Simulation summary

## tetragonal CO2 [#136]
DFT (PBEsol) results
volume: 9.1 Å³ per atom
experimental value: CO2 (Pa-3): volume = 14.82 Å³/atom (150 K, diffraction)